DFT results

CsMgBr3 (P63/mmc) was studied in DFT (PBE) (remark: without LO-TO splitting), where its highest phonon wavenumber at q = 0 (without LO–TO splitting) equals 309 1/cm. SrNiCO₄ (Ccc2, #37) was studied in PBE+U, where its lattice constant a equals 9.298 Å, its b-axis length equals 13.66 Å and its c equals 6.640 Å. CsI (Fm-3m) (+1.5% biaxial strain in the (001) plane) was studied in PBE+D3(BJ)+SOC, where its lowest Γ-point phonon frequency excluding acoustic modes (imaginary reported as negative) equals 59.32 1/cm. Measurements on NiSe (P63/mmc) find a volume of 15.51 Å³/atom (diffraction). mäkinenite (NiSe) was studied in optB86b-vdW, where its average volume per atom equals 16 Å³ per atom.